Simulation summary

With HSE06 hybrid DFT, we obtain for BaCuBSe3 (C2/m) (at 4 gigapascals) a calculated smallest direct gap of 1.501 eV.
With GW (G₀W₀@r2SCAN), we obtain for tricalcium dinitride (P-3m1) (under biaxial strain of -1.2% in the (10-10) plane) a calculated smallest direct gap of 2.993 eV. In the lab, unstrained Ca3N2 (α, anti-bixbyite, Ia-3) shows a band gap of 1.55 eV.
Calculations on GaAl3N4 (P3m1) (at 15 gigapascals) with HSE06 hybrid DFT yield a calculated smallest direct gap of 5.256 eV. In experiments on GaAl3N4 (alloy, P63mc), the band gap is 5.2 eV (film, doped, 295 K, photoluminescence).
Calculations on Ca4SSe3 (Cmmm) (under biaxial strain of -3.6% in the (001) plane) with WC yield a calculated smallest direct gap of 1.706 eV.
Calculations on Ca2CdZn3Te6 (P3m1) with DD-r2SCANH yield a calculated smallest direct gap of 2.438 eV.
With HISS+SOC, we obtain for Cu2SiTe3 (Cmc2_1) a calculated smallest direct gap of 1.405 eV.
Calculations on PtN2O2 (R-3m) with BEEF-vdW yield a calculated smallest direct gap of 2.130 eV.
Calculations on AgSnGaF6 (P3) (under biaxial strain of +3% in the (0001) plane) with RS-DDH yield a calculated smallest direct gap of 6.595 eV.
With BLYP, we obtain for delafossite silver aluminium oxide (R-3m) a calculated smallest direct gap of 3.071 eV.
With optB88-vdW, we obtain for Ge2BiGaTe5 (Cm) (lattice fixed to that of Ge2BiSbTe5) a calculated smallest direct gap of 0.585 eV.
Calculations on Mg2SeTe (I-42d) with HSE06 hybrid DFT yield a calculated smallest direct gap of 3.221 eV.
Calculations on Cs3RbS2 (P-4m2) (at 0.5 GPa) with r2SCAN+D3(BJ)-ATM yield a calculated smallest direct gap of 2.406 eV.
With B1WC, we obtain for MgZn3S4 (R3m) a calculated smallest direct gap of 3.265 eV. Measurements on Zn0.75Mg0.25S (alloy, P63mc) find a band gap of 3.95 eV (film, 300 K, optical transmission).
With HSE06@PBE, we obtain for cubic perovskite CsHgF3 (Pm-3m) (-2.4% biaxial strain in the (111) plane) a calculated smallest direct gap of 4.990 eV.
With BEEF-vdW, we obtain for CaSb2S4 (R-3m) a calculated smallest direct gap of 1.285 eV.
Calculations on Al2PAs (P3m1) with LDA+SOC yield a calculated smallest direct gap of 1.766 eV.
With evGW0@r2SCAN, we obtain for Na4KI5 (Immm) a calculated smallest direct gap of 6.153 eV.
With HSE06 hybrid DFT, we obtain for CsRbLi2Te2 (P4mm) (on the lattice of CsRbLi2Se2) a calculated smallest direct gap of 2.956 eV.
Calculations on LiAgS (Cmme) with HSE06 hybrid DFT yield a calculated smallest direct gap of 3.378 eV.
Calculations on SiGe3O8 (C2/m) with HSE06 hybrid DFT yield a calculated smallest direct gap of 4.477 eV.
Calculations on In3GaP3As (Amm2) (under biaxial strain of +3% in the (001) plane) with GW (G₀W₀@r2SCAN) yield a calculated smallest direct gap of 0.896 eV.
With DFT (PBEsol), we obtain for Na2BiSbSe4 (P2/m) a calculated smallest direct gap of 0.999 eV.
Calculations on SrIn2Se4 (I422) with HSE12s yield a calculated smallest direct gap of 2.740 eV.
With HSE06 hybrid DFT, we obtain for MgCdZnO3 (P3m1) a calculated smallest direct gap of 1.857 eV.
Calculations on Na2Mg2PBi (P4mm) with B3PW91 yield a calculated smallest direct gap of 1.516 eV.
With HSE06 hybrid DFT, we obtain for tetragonal scheelite bismuth vanadium tetraoxide (I4_1/a) a calculated smallest direct gap of 3.488 eV.
Calculations on beta-trilithium antimonide (+3% (001) biaxial strain, out-of-plane dimension fixed) with evGW0@PBEsol yield a calculated smallest direct gap of 2.822 eV. In the lab, Li3Sb (Fm-3m) shows a smallest direct gap of 3.1 eV (film, optical).
Calculations on silicon monophosphide (P-3m1) with optB86b-vdW yield a calculated smallest direct gap of 1.927 eV. As measured, SiP (Cmc21) has a band gap of 1.71 eV.
Calculations on MgSbSe2I (C2/m) (uniaxial [100] strain of -1.6%) with HSE06 hybrid DFT yield a calculated smallest direct gap of 1.885 eV.
Calculations on InSbO3 (R3m) (at 3 GPa) with DD-PBE0 yield a calculated smallest direct gap of 5.598 eV.
Calculations on InAl2P2As (P3m1) (under biaxial strain of +1.5% in the (10-10) plane) with HSE06 hybrid DFT yield a calculated smallest direct gap of 1.646 eV.
Calculations on MgHgZn2Te4 (P-4m2) with HISS yield a calculated smallest direct gap of 1.990 eV.